{"compound": "Pb2SeTe", "space_group": "R-3m", "method": "GFN1-xTB (tight binding)", "average volume per atom [Å³ per atom]": 28.0}
{"compound": "InGa3N4", "space_group": "Cm", "system": "-3% biaxial strain in the (100) plane", "method": "PET-OMAD-S+D3(BJ) (machine-learned potential)", "average volume per atom [Å³ per atom]": 11.7}
{"compound": "TiSi2C3", "space_group": "I-4m2", "system": "+1% biaxial strain in the (001) plane", "method": "DFT-PBE", "average volume per atom [Å³ per atom]": 11.5}
{"compound": "R8 Ge", "space_group": "R-3", "method": "GFN1-xTB (tight binding)", "average volume per atom [Å³ per atom]": 22.4, "measured": "Ge (Fd-3m): volume = 22.63 Å³/atom (diffraction)"}
{"compound": "HfSe10Ti4", "space_group": "P-3m1", "method": "PBE+D3(BJ)", "average volume per atom [Å³ per atom]": 21.2}
{"compound": "Al3InN4", "space_group": "Pm", "method": "DFT-PBE", "average volume per atom [Å³ per atom]": 11.9}
{"compound": "BiSbO4", "space_group": "P-4m2", "system": "at 15 GPa", "method": "DFT (LDA)", "average volume per atom [Å³ per atom]": 11.4, "measured": "BiSbO4 (C2/c) at ambient pressure: volume = 12.86 Å³/atom (293 K, diffraction)"}
{"compound": "NaTe2Tl", "space_group": "I-4m2", "method": "DFT-PBEsol", "average volume per atom [Å³ per atom]": 30.5}
{"compound": "Mo2N3Zr", "space_group": "P-3m1", "system": "+2% (0001) biaxial strain", "method": "PET-MAD-S 1.6 (machine-learned potential)", "average volume per atom [Å³ per atom]": 10.9}
{"compound": "GeSi3Ta2W2", "space_group": "Pmm2", "method": "MS2", "average volume per atom [Å³ per atom]": 15.2}
{"compound": "Fe3Na3NiO8", "space_group": "R-3m", "method": "PET-OMat-S (machine-learned potential)", "average volume per atom [Å³ per atom]": 11.3}
{"compound": "GaSb", "method": "LAK", "average volume per atom [Å³ per atom]": 30.7}
{"compound": "SrCl2", "space_group": "Pnnm", "method": "DFT-r2SCAN", "average volume per atom [Å³ per atom]": 32.9, "measured": "SrCl2 (Fm-3m): volume = 28.23 Å³/atom (diffraction)"}
{"compound": "GeTi", "space_group": "F-43m", "method": "revTPSS", "average volume per atom [Å³ per atom]": 24.2}
{"compound": "NNbTa", "space_group": "Cm", "system": "-0.8% (001) biaxial strain", "method": "DFT-PBE", "average volume per atom [Å³ per atom]": 13.4}
{"compound": "Ge3V", "space_group": "Pm-3n", "system": "+1.5% axial strain in the [111] direction", "method": "CHGNet 0.3.0 (machine-learned potential)", "average volume per atom [Å³ per atom]": 16.4}
{"compound": "GaIn3Se4", "space_group": "P3m1", "system": "-2.4% axial strain in the [1-100] direction", "method": "PET-OMat-S+D3(BJ) (machine-learned potential)", "average volume per atom [Å³ per atom]": 27.9}
{"compound": "GePbSi14", "space_group": "P-42m", "system": "+1.6% axial strain in the [001] direction", "method": "PET-MAD-S 1.6 (machine-learned potential)", "average volume per atom [Å³ per atom]": 21.5}
{"compound": "Ge5Sn3", "space_group": "Pm", "method": "PET-OMat-S (machine-learned potential)", "average volume per atom [Å³ per atom]": 28.5}
{"compound": "Cd2S3Sn2Te", "space_group": "Pmmm", "system": "under an applied pressure of 2 GPa", "method": "WC", "average volume per atom [Å³ per atom]": 23.1}
{"compound": "CK4O6Ti", "space_group": "C2", "method": "DFT-r2SCAN", "average volume per atom [Å³ per atom]": 16.5}
{"compound": "CuNaO", "space_group": "I4/mmm", "system": "-1% (001) biaxial strain", "method": "DFT-PBEsol", "average volume per atom [Å³ per atom]": 14.7, "measured": "unstrained CuNaO (I4/mmm): volume = 15.27 Å³/atom (diffraction)"}
{"compound": "S4TiZr", "space_group": "Cmmm", "method": "MACE-MPA-0 (machine-learned potential)", "average volume per atom [Å³ per atom]": 21.4}
{"compound": "O6RuSr2Ti", "space_group": "I4/m", "system": "+0.8% (001) biaxial strain", "method": "DFT-PBE", "average volume per atom [Å³ per atom]": 12.4}